Computed values

formula  symmetry  functional  mean atomic volume [A^3/atom]  experiment
KCuMnSe2  I-4m2  r2SCAN+rVV10  22.3  -
cesium niobium selenide (CsNbSe₃)  No. 186  r2SCAN+rVV10  30.3  -
lutetium iodide (LuI₂)  No. 164  r2SCAN+rVV10  33.8  -
NaCs₂BF₆  No. 225  r2SCAN  14.9  -
SrC2-II  C2/c  r2SCAN  19.3  volume 19.25 Å³/atom (diffraction)
magnesium platinum oxide (MgPtO₃)  No. 182  HSE06  11.4  -
ZnCdSiTe₄  No. 82  HSEsol  30.2  -
ThSiO4  I41/a  PBE0  12.0  ThSiO4 (I41/amd): volume 13.39 Å³/atom (diffraction)
Na2Re2BAs2  I4/mmm  r2SCAN  18.0  -
copper sulfide (Cu₂S)  No. 15  r2SCAN  16.3  Cu2S (P43212): volume 15.02 Å³/atom (diffraction)
protactinium cobalt antimonide (Pa₃Co₃Sb₄)  No. 220  r2SCAN+rVV10  20.0  -
Co3Fe2Cl12  P-31m  r2SCAN+U  23.5  -